First-principles data

| Compound | Symmetry | Case | Functional | Remark | Result | measured |
|---|---|---|---|---|---|---|
| Ga$_{7}$P$_{6}$As | Imm2 | -1% uniaxial strain along [100] | MACE-MPA-0 (machine-learned potential) | - | E$_{strain}$ 0.744 meV atom⁻¹; uniaxial stress (tension positive) -1.127 GPa | - |
| monoclinic CsH$_{2}$PO$_{4}$ | P2$_{1}$/m | - | SevenNet-0 (machine-learned potential) | - | average volume per atom 15 Å³ per atom | volume 14.67 Å³/atom (diffraction) |
| TiSiC$_{2}$ | P3m1 | - | MACE-MPA-0 (machine-learned potential) | - | wavenumber of the lowest-lying optical phonon at the Brillouin zone centre (negative if imaginary) 64.54 cm⁻¹ | - |
| Mg$_{2}$ZnO$_{3}$ | P$\bar{3}$m1 | -3.6% uniaxial strain along [0001], other dimensions held | GGA-PBE | without LO-TO splitting | ω$_{max}$(Γ) 622 cm⁻¹ | - |
| Sc$_{2}$GeSiO$_{7}$ | Cm | - | DFT-LDA | doubtful | harmonic mean of the directional hole effective masses 2.922 m_e | - |
| RhRu2Ag | P3m1 | - | PET-OMat-S (machine-learned potential) | - | C$_{44}$ 59.86 GPa; ν$_{VRH}$ 0.297; aggregate compressional wave velocity V$_{P}$ 5.219 km/s; aggregate shear-wave velocity V$_{S}$ 2.807 km/s; θ$_{D}$ from elastic constants 379.8 K | - |
| Ge$_{4}$OS$_{3}$ | Pm | -1.6% uniaxial strain along [010] | HSE06@PBE | - | computed band-gap energy 1.4 eV | - |
| Ti$_{2}$NbVN$_{4}$ | C2/m | -0.8% biaxial strain in the (100) plane | MACE-MPA-0 (machine-learned potential) | - | average volume per atom 10 Å³ per atom | - |
| ordered CdSe$_{0.5}$Te$_{0.5}$ | P$\bar{4}$m2 | - | MACE-MPA-0 (machine-learned potential) | without LO-TO splitting | ω$_{max}$(Γ) 148 cm⁻¹ | - |
| Hf$_{2}$CSi | R$\bar{3}$m | +2% biaxial strain in the (0001) plane | SevenNet-0 (machine-learned potential) | - | E$_{strain}$ 8.532 meV atom⁻¹; ⟨σ$_{∥}$⟩ (tension positive) 4.246 GPa | - |
| TiSSe | - | 2D slab, +2.4% uniaxial strain in its plane, at right angles to a shortest lattice vector, other dimensions held | GGA-PBEsol | - | average distance from each atom to its closest neighbor 2.441 angstrom; thickness between the outermost atoms 3.115 angstrom; minimum first-shell distance around Ti 2.385 angstrom; maximum distance from Ti to its first-shell neighbors 2.558 angstrom | - |
| LiBiO3 | R-3 | - | HSE06@PBE | - | computed direct gap E$_{g}$,dir 2.882 eV | LiBiO3 (Pccn): band gap 1.63 eV |